Computed values

rhombohedral Na2Mn3Cl8 (No. 166) | r2SCAN+U+rVV10 | volume 24 Å³/atom; vs observed: volume = 24.19 Å³/atom (diffraction)
spinel ZnFeCrO4 (No. 74) | r2SCAN+U | volume 11 Å³/atom
alpha-MnSO4 | r2SCAN+U+rVV10 | volume 12 Å³/atom; vs observed: volume = 12.09 Å³/atom (diffraction)
tetragonal Na2Ti2Sb2O (No. 139) | PBE | volume 21 Å³/atom; vs observed: volume = 20.40 Å³/atom (diffraction)